Calculated properties

Formula	Space group	System	Theory	Remark	Result	lab value
PdIn2	I4/mmm	-	optB88-vdW	-	DOS near EF (about ±0.2 eV) 0.247 states/eV per atom; Fermi velocity averaged over the Fermi surface 11.09 10⁵ m/s	-
WSSe	R3m	2D sheet, 1-layer	optB86b-vdW	doubtful	electron affinity (EA) 4.15 eV	-
Ca2ZnN2	I4/mmm	-	HSE06 hybrid DFT	-	calculated smallest valence-to-conduction band gap at the same k-point 1.991 eV	smallest direct gap 1.9 eV (crystalline Ca2ZnN2, powder)
Ti3Mo3Ga4	Amm2	-	DFT (PBEsol)	-	cell parameter a 3.379 Å; b 9.518 Å; lattice constant c 9.502 Å	-
AlSb	-	(110) surface, d_slab = 17.6 Å	RPBE	-	electron affinity (EA) 3.97 eV	electron affinity 3.6 eV ((110) face, photoelectric threshold minus the band gap)
Tl2VCS	P-6m2	(11-20) surface, d_slab = 6.8 Å	DFT-LDA	doubtful	DOS near EF (about ±0.2 eV) 0.658 states/eV per atom; spin polarisation in the vicinity of the Fermi level 7.99 %; maximum atom-resolved spin moment 0.688 Bohr magnetons	-
B1 InN	-	neutral In vacancy (VIn), supercell of 32 atoms, under indium-rich conditions	revPBE	doubtful: it includes the strain energy of another functional's geometry	defect formation energy 3.40 eV	-
InAlO3	C2/m	(001) surface, d_slab = 11.7 Å	PBE+D3(BJ)	-	surface energy 1.68 J/m^2	-
ordered In0.5GaAl0.5O3	Cm	neutral Ga vacancy (VGa) (site 2 of 2), supercell of 30 atoms	DFT (PBE)	-	average outward displacement of the defect's nearest neighbors 0.068 Å; max. displacement of host atoms 0.203 Å	-
Sb3GaSeS3Te2	-	sheet	r²SCAN+D3(BJ)	doubtful: it includes the strain energy of another functional's geometry	mixing enthalpy ΔH_mix with respect to Sb3GaSe4Te2 and Sb3GaS4Te2 in the same 2D structure 13.12 meV atom⁻¹	-
FeAlF5	Immm	(100) surface, 3.6 Å film	DFT (PBE)	-	maximum atom-resolved spin moment 3.652 Bohr magnetons	-
SnPt2S3Se3	Cm	2D sheet, 1-layer	PBE+D3(BJ)	-	energy of cleavage 0.46 J/m^2	-
alpha-MgSO4	-	-	r2SCAN meta-GGA	-	cell parameter a 6.399 Å; b 7.052 Å; lattice constant c 6.073 Å; density ρ 2.917 g cm⁻³; average distance from each atom to its closest neighbor 1.558 Å; mean separation ⟨d⟩ between magnesium and its 6 closest neighbors 2.080 Å	a = 5.175, b = 7.876, c = 6.495 Å (300 K, diffraction, on the paper's own axes), density 2.93 g/cm³
Ge2SSe	-	P substituting for S in a sheet, under -1.2% of biaxial strain in its plane, 12.5% P	DFT (PBE)	doubtful	net magnetic moment of the simulation cell (spin only) 0.499 Bohr magnetons; maximum atom-resolved spin moment 0.043 Bohr magnetons	-
wurtzite AlN	P63mc	neutral H interstitial, 48-atom cell	WC	-	net magnetic moment of the simulation cell (spin only) 1 Bohr magnetons; maximum atom-resolved spin moment 0.184 Bohr magnetons	-
ordered Zr0.5Ti0.5N	P3m1	-	DFT (PBE)	-	DOS near EF (about ±0.4 eV) 0.311 states/eV per atom	-
HfSiO4	I41/amd	(110) surface, 7.0 Å film	HSE06@PBE	-	calculated smallest valence-to-conduction band gap at the same k-point 5.992 eV	-
PtNiGeSi	P2_1	(100) surface, d_slab = 14.6 Å	AM05	-	calculated band gap 0.00 eV	-
zinc-blende Sn0.5Ge0.5	-	-	PW91	-	atomic volume 30.5 Å3/atom	-
PdRu3	Pm-3m	(111) surface, d_slab = 8.7 Å	r²SCAN+rVV10	-	work function Φ 5.12 eV	-
ordered PbS0.5Se0.5	P4/mmm	-	DFT-LDA	-	atomic volume 26.2 Å3/atom	-
Ag3Au2InSn2	Pm	Pd replacing Ag (PdAg) (12-fold site), dopant: Pd, 16.7%	DFT (PBEsol)	-	cell parameter a 5.629 Å; average distance from the impurity site to the 12 nearest atoms 2.968 Å	-
WTiC2	R-3m	(10-10) surface, d_slab = 4.4 Å	DFT-LDA	-	surface energy 4.05 J/m^2	-
OsRu3GeSn3	P1	-	DFT (PBE)	-	atomic volume 17.4 Å3/atom	-